{"formula": "Mg3VS4", "sg": "I4/mmm", "case": "temperature: 300, grain: 20", "xc": "Boltzmann equation in r2SCAN+rVV10", "remark": "without scattering by spins", "κ_l,avg (300 K, phonon BTE, r2SCAN) [W/m-K]": 19.81, "minimum over directions of the lattice thermal conductivity κ_l at room temperature from r2SCAN Boltzmann transport [W/m-K]": 17.24, "max-to-min anisotropy ratio of the phonon thermal conductivity at room temperature from r²SCAN BTE calculations": 1.22, "average lattice thermal conductivity at room temperature for a grain size of 20 nm (r2SCAN+rVV10) [W/m-K]": 6.6}
{"formula": "CuScGaF₇", "sg": "P1̄", "xc": "the Bethe-Salpeter equation (on r2SCAN's bands)", "S_1 exciton binding energy (BSE) [eV]": 2.346, "energy spacing from the lowest singlet exciton (S_1) to the first nondark one [meV]": 1085, "E(S_1) − E(T_1) [meV]": 690.8}
{"formula": "KNaLiP₇", "sg": "Pbca", "case": "temperature: 300", "xc": "Boltzmann equation in PET-MAD, on a structure that the potential relaxed and DFT didn't", "Tr(κ_L)/3 at room temperature (BTE, ML interatomic potential) [W/m-K]": 0.34, "κ_L along the highest-κ_L direction (BTE, MLIP, 300 K) [W/m-K]": 0.44, "lattice thermal conductivity along the least conductive direction at room temperature (BTE, machine-learned potential) [W/m-K]": 0.18, "ratio of largest to smallest principal lattice thermal conductivity at room temperature from the phonon Boltzmann equation with a machine-learnt potential": 2.46, "isotropic average of κ_l at room temperature in the absence of isotopic disorder (MLFF-based Boltzmann transport calculation) [W/m-K]": 0.34, "mode-averaged relative phonon linewidth ⟨Γ/ω⟩ (MLFF + BTE, 300 K) [%]": 5.90}
{"formula": "CdI2-type NiO₂", "xc": "HSE06, on the structure from r2SCAN+rVV10", "optical dielectric constant ε_∞ calculated with HSE06": 8.99}
{"formula": "Ba₈Be₂₄O₃₁", "sg": "C2", "case": "compare: mixture", "xc": "BEEF-vdW", "energy of formation ΔE_f at the BEEF-vdW level [eV/atom]": -2.665, "BEEF-vdW ensemble standard deviation of the formation energy [eV/atom]": 0.329, "spread in the energy relative to the mixture of competing phases [meV per atom]": 41, "share of ensemble functionals that energetically favor it over the mixture of competing phases [%]": 25}
{"formula": "(011̄9) Na₂Ca₂N surface", "sg": "P3̄m1", "xc": "r2SCAN+rVV10", "remark": "perhaps lowered by a distortion", "E_surf [J/m²]": 0.47}
{"formula": "Ca₂BeN₂", "sg": "I4/mmm", "case": "temperature: 300", "xc": "Boltzmann equation in r2SCAN", "orientationally averaged κ_lat at room temperature from r2SCAN [W/m-K]": 14.5, "minimum over directions of the lattice thermal conductivity κ_l at room temperature from r2SCAN Boltzmann transport [W/m-K]": 12.33, "max-to-min anisotropy ratio of the phonon thermal conductivity at room temperature from r²SCAN BTE calculations": 1.26, "mean relative phonon linewidth at room temperature (BTE, r2SCAN) [%]": 1.22, "fraction of the phonon thermal conductivity carried by interband tunneling at room temperature (r2SCAN BTE) [%]": 1.22}
{"formula": "BaZrSi3O9", "sg": "P-6c2", "xc": "r2SCAN", "shear modulus G [GPa]": 51, "tensile modulus [GPa]": 133}
{"formula": "InSn₃As", "sg": "Pmn2₁", "xc": "r2SCAN+rVV10", "theoretical density [g cm⁻³]": 5.63, "ΔE vs. competing phases [meV per atom]": 29, "energy of cohesion [eV/atom]": 3.30, "total density of states (TDOS) at E_F [per eV per atom]": 0.02}
{"formula": "NaLi₂Ba₄AgB₄S₁₂", "sg": "P2₁", "xc": "r2SCAN", "V/N [A^3/atom]": 24.0}
{"formula": "w-BAs", "xc": "HSE06", "computed direct gap E_g^dir [eV]": 3.00, "theoretical density [g cm⁻³]": 5.25, "ΔE vs. competing phases [meV per atom]": 24, "experiment": "BAs (zinc blende, F-43m): smallest direct gap = 4.12 eV (300 K, spectroscopic ellipsometry); BAs (zincblende, F-43m): density = 5.22 g/cm³ (300 K)"}
{"formula": "Hf₄Zr₆Co₉AuSn₂Bi₈", "sg": "P4̄", "case": "temperature: 300", "xc": "Boltzmann equation in PET-MAD, on a structure that the potential relaxed and DFT didn't", "Tr(κ_L)/3 at room temperature (BTE, ML interatomic potential) [W/m-K]": 5.91, "κ_L along the highest-κ_L direction (BTE, MLIP, 300 K) [W/m-K]": 7.69, "lattice thermal conductivity along the least conductive direction at room temperature (BTE, machine-learned potential) [W/m-K]": 5.02, "ratio of largest to smallest principal lattice thermal conductivity at room temperature from the phonon Boltzmann equation with a machine-learnt potential": 1.53, "isotropic average of κ_l at room temperature in the absence of isotopic disorder (MLFF-based Boltzmann transport calculation) [W/m-K]": 5.95, "mode-averaged relative phonon linewidth ⟨Γ/ω⟩ (MLFF + BTE, 300 K) [%]": 0.66}
{"formula": "Bi2GeSe4", "sg": "Cm", "xc": "r2SCAN+D4, an upper bound", "stabilisation energy of the polar phase relative to the non-polar reference [meV per atom]": 1.3, "polarization switching barrier [meV per atom]": 1.3}
{"formula": "Sb₅Te₄", "sg": "P3̄m1", "xc": "r2SCAN+rVV10", "theoretical density [g cm⁻³]": 6.54, "ΔE vs. competing phases [meV per atom]": 57, "energy of cohesion [eV/atom]": 2.68, "total density of states (TDOS) at E_F [per eV per atom]": 0.47}
{"formula": "(112) LiNiPtSb surface", "sg": "P4/nmm", "case": "spin polarisation off", "xc": "PBEsol", "WF [eV]": 4.23}
{"formula": "MgTa₂S₄", "sg": "Pnnm", "xc": "r2SCAN", "V/N [A^3/atom]": 17.9}
{"formula": "Li2CuNbSe2S2", "sg": "Cmm2", "case": "temperature: 300", "xc": "r2SCAN", "largest eigenvalue of κ_lat (r2SCAN, phonon BTE, T = 300 K) [W/m-K]": 8.34, "lattice contribution to the thermal conductivity at room temperature (directional average, single isotope per element, r2SCAN + BTE) [W/m-K]": 4.46, "four-phonon contribution to the total scattering rate of heat-carrying phonons at room temperature (BTE, r2SCAN) [%]": 22.6, "r2SCAN BTE mean free path Λ_50 at 50% thermal conductivity accumulation at room temperature [nm]": 60.8, "lattice thermal conductivity along the a axis at room temperature from the Boltzmann transport equation with r2SCAN [W/m-K]": 2.57, "lattice thermal cond. κ_latt ∥ b (T = 300 K, r2SCAN, Boltzmann eq.) [W/m-K]": 2.32}
{"formula": "BeV2O4", "sg": "P21/c", "xc": "r2SCAN+U", "remark": "the crystal is unstable", "negative of the reaction energy with ice [eV per molecule]": 0.27}
{"formula": "TiMoSb₃", "sg": "P4̄c2", "xc": "r2SCAN", "bulk modulus K [GPa]": 112}
{"formula": "Y₅Ni₂Bi", "sg": "I4/mcm", "xc": "r2SCAN", "spin polarization P of the electric current (P < 0 for minority spin) [%]": 0.00, "smallest principal value of the plasma frequency tensor [eV]": 1.76, "maximum plasma frequency over all directions [eV]": 1.97, "resistivity–MFP product [10⁻¹⁶ Ω m²]": 32.0, "resistivity × electron MFP, best axis [10⁻¹⁶ Ω m²]": 30.7, "(ρλ)_max (worst axis) [10⁻¹⁶ Ω m²]": 32.7}
{"formula": "Cu₂Te", "sg": "Pmmn", "xc": "r2SCAN", "V/N [A^3/atom]": 19.0}
{"formula": "NaAuO₂", "sg": "Cmcm", "xc": "HSE06", "computed direct gap E_g^dir [eV]": 3.35}
{"formula": "Mg₂AlTaN₄", "sg": "Pc", "xc": "r2SCAN", "remark": "without LO-TO splitting", "highest optical phonon frequency at Γ [cm⁻¹]": 866}
{"formula": "Cd₂AuGaTe₄", "sg": "I4̄2m", "case": "temperature: 300", "xc": "r2SCAN+rVV10", "largest eigenvalue of κ_lat (r2SCAN, phonon BTE, T = 300 K) [W/m-K]": 0.61, "lattice contribution to the thermal conductivity at room temperature (directional average, single isotope per element, r2SCAN + BTE) [W/m-K]": 0.60, "four-phonon contribution to the total scattering rate of heat-carrying phonons at room temperature (BTE, r2SCAN) [%]": 37.3, "r2SCAN BTE mean free path Λ_50 at 50% thermal conductivity accumulation at room temperature [nm]": 8.4, "lattice thermal conductivity along the a axis at room temperature from the Boltzmann transport equation with r2SCAN [W/m-K]": 0.61, "lattice thermal cond. κ_latt ∥ b (T = 300 K, r2SCAN, Boltzmann eq.) [W/m-K]": 0.61}